DFT results

| compound | symmetry | method | maximum local magnetic moment [Bohr magnetons] | μ_0M_s [T] | energy advantage of parallel spin alignment over the best alternative arrangement [meV per magnetic atom] | experimental value |
|---|---|---|---|---|---|---|
| Sr₂MnGaO₅ | No. 46 | r²SCAN+U | 3.26 | 0.00 | -26 | ordered moment 3.16 μB (for Mn, neutron powder diffraction) |